First-principles data

crystal & symmetry & case & functional & mean atomic volume [A^3/atom] & observed \\
\hline
Sr$_2$AsCl & R-3m, no. 166 & - & HSE06 hybrid DFT & 31.6 & - \\
Hf$_3$Mn$_2$Co$_2$ & C2/m, no. 12 & - & DFT (PBEsol) & 15.9 & - \\
Hf$_2$TiWC$_4$ & C2/m, no. 12 & - & r2SCAN meta-GGA & 11.2 & - \\
C5H6N2S5 & P-1 & - & HSE06+D3 & 14.7 & - \\
LuInTe$_3$ & Cmc2$_1$, no. 36 & - & MACE-MPA-0+D3(BJ) (machine-learned potential) & 34.1 & - \\
Cu3VSSe3 & R3m & - & HSE06 hybrid DFT & 22.1 & - \\
BaRuN3 & Pmc21 & - & OFR2 & 17.5 & - \\
LuRbO$_2$ & R-3m, no. 166 & - & HSE06 hybrid DFT & 18.8 & volume 15.98 Å³/atom (diffraction) \\
Mn$_4$Pt$_2$LiCu & C222, no. 21 & - & HSE06 hybrid DFT & 14.7 & - \\
LiZrPdAl & P4/nmm, no. 129 & - & rMS-RPBEl & 16.4 & - \\
RbPtF$_6$ & R-3m, no. 166 & - & DFT-LDA & 13.7 & - \\
HfZrInAl & P4mm, no. 99 & - & HSE06 hybrid DFT & 20.3 & - \\
SmAuGe & Cmc21 & -2% biaxial strain in the (0001) plane & DFT (PBEsol) & 21.8 & - \\
half-Heusler TiCoAs & F-43m, no. 216 & - & DFT (PBEsol) & 14.2 & - \\
Ta$_2$Hf$_5$ & C2/m, no. 12 & - & DFT (PBEsol) & 20.3 & - \\
SnGeSTe & Pm & +1.5% uniaxial strain along [010] & r2SCAN+rVV10 & 26.6 & - \\
ZrIrAs & P4/nmm & - & DFT (PBEsol) & 19.7 & - \\
Ru2CoNi2Al3 & R3m & +3% uniaxial strain along [1-100] & PET-OMat-S (machine-learned potential) & 12.7 & - \\
Ta6CrMo5 & Immm & -1.5% biaxial strain in the (010) plane & r2SCAN meta-GGA & 16.1 & - \\
Sc$_4$IrCu$_3$ & P4/mmm, no. 123 & - & PET-MAD-S 1.6 (machine-learned potential) & 17.0 & - \\
Ga$_4$NAs$_2$P & R3m, no. 160 & - & DFT (PBEsol) & 19.1 & - \\
AuCu & Pm-3m, no. 221 & -1.2% (001) biaxial strain & r2SCAN meta-GGA & 14.6 & unstrained AuCu (P4/mmm): volume 14.39 Å³/atom (diffraction) \\
Cs$_2$NaSbO$_4$ & I-4, no. 82 & at a pressure of 0.5 GPa & PET-OMat-S (machine-learned potential) & 22.4 & - \\
Tl$_2$TiFCl$_4$ & P4/mmm, no. 123 & - & SevenNet-l3i5 (machine-learned potential) & 28.7 & - \\
AlB2-type TiB2 & P6/mmm & - & HSE06 hybrid DFT & 8.4 & volume 8.55 Å³/atom (diffraction) \\
Sc$_4$ZnAuAg$_6$ & I4mm, no. 107 & - & r2SCAN+rVV10+SOC & 18.0 & - \\
ordered K$_{0.25}$Rb$_{0.75}$LiTe & Pmm2 & - & PBEsol+D4 & 30.1 & - \\
chalcopyrite ZnGeP$_2$ & - & -1% (110) biaxial strain & PET-OMat-S (machine-learned potential) & 20.2 & unstrained ZnGeP2 (I-42d): volume 20.05 Å³/atom (diffraction) \\
C$_{12}$H$_4$F$_4$Cl$_2$Se$_2$ & P-1, no. 2 & ε_[010] = -1%, uniaxial & rVV10 & 13.2 & - \\
Ba2AlSnAs & P21/m & - & GAM & 38.4 & - \\
Ge5H10N2Te2 & C2/c & at 6 GPa & rVV10 & 12.8 & - \\
BeHgZn3Te5 & #44 & - & DFT (PBEsol) & 28.0 & - \\